Bi2Sb2SeTe5 (#8) was studied in PBE+D3(BJ), where its unit-cell edge length a equals 20.05 angstrom, its lattice parameter b equals 4.286 angstrom, its unit cell dimension c equals 7.416 angstrom, its crystal density equals 7.238 g/cm³, its nearest-neighbor distance averaged over all atoms equals 3.037 angstrom and its β angle of the conventional unit cell equals 97.06 deg.

CeZr3O8 (#221) was studied in SevenNet-l3i5 (machine-learned potential), where its Hill shear modulus equals 88.97 GPa, its E_VRH equals 234.3 GPa, its maximum zone-centre vibrational frequency of the computational cell equals 642.7 cm^-1, its Poisson's ratio νH in the Hill approximation equals 0.317, its speed of sound (longitudinal, polycrystalline) equals 7.255 km s⁻¹ and its transverse sound velocity vt of the polycrystalline aggregate equals 3.759 km s⁻¹.

Within PBEsol, the (010) surface of SnSi5 (Imm2) (11.9 Å film, hydrogen-capped) is found to have a CBM depth below vacuum of 3.77 eV.

InGaSb2 (P3m1) was studied in PBEsol, where its ΔEf equals -0.06 eV per atom.

Within r2SCAN, ordered W0.5Mo0.5(010) surface (#65) (slab thickness = 18.0 Å) is found to have an electronic density of states near the Fermi level (within about 0.2 eV) of 0.590 states/eV per atom.

Al incorporated on the Si sublattice (site 3 of 4) in ordered Sn0.2Ge0.4Si0.4 (#8) (site fraction 1/12) was studied in r2SCAN, where its substitution energy equals -0.18 eV.

Sn incorporated on the Al sublattice in TaRu2Al (#123) (site fraction 1/8) was studied in r2SCAN (remark: doubtful: it includes the strain energy of another functional's geometry), where its substitution energy equals 2.05 eV.

Within rev-vdW-DF2, a freestanding sheet of FeC2N2S2 (#12) (1L) is found to have a calculated energy gap of 0.00 eV. Measurements on bulk FeC2N2S2 (C2/m) find a band gap of 3.2 eV (powder, diffuse reflectance).

Within PBE, a (110) thin film of indium antimonide (thickness ≈ 9 Å) is found to have a CBM depth below vacuum of 3.76 eV.

Within PBE, L12 Pt3Mn (Pm-3m) is found to have a unit-cell edge length a of 3.926 angstrom, a crystal density of 17.56 g/cm³, a nearest-neighbor distance averaged over all atoms of 2.776 angstrom and a shortest interatomic distance of 2.776 angstrom. Experiment gives it a = 3.89 Å (Cu3Au type, X-ray diffraction).

Within r2SCAN+rVV10, a neutral missing Sc atom (site 3 of 4) in GaSc2N3 (#156) (36-atom supercell, referenced to the pure elements) (remark: doubtful: it includes the strain energy of another functional's geometry) is found to have a defect formation energy of 10.53 eV.

L21 Co2MnSi(110) surface (slab thickness = 7.8 Å) was studied in PBE, where its net spin moment equals 1.08 Bohr magnetons per atom.

MgAl4 (#2) was studied in PET-OMAD-S (machine-learned potential) (remark: doubtful), where its cell volume per atom equals 17.3 Å³/atom.

Within PBEsol, WTiO4(100) surface (#51) (slab thickness = 3.9 Å) is found to have an E_vac − EF of 4.48 eV.

A neutral missing Pb atom (site 3 of 3) in Pb3ZrTi2O9 (#99) (supercell of 30 atoms) was studied in HSE06, where its calculated largest eigenvalue gap in the neighborhood of the Fermi level equals 2.625 eV, its calculated highest occupied to lowest unoccupied eigenvalue gap equals 0.000 eV and its highest spin magnetic moment among all atomic sites equals 0.000 μB.

TiPbS2Se2 (#156) was studied in rev-vdW-DF2, where its electronic density of states near the Fermi level (within about 0.4 eV) equals 0.418 states/eV per atom.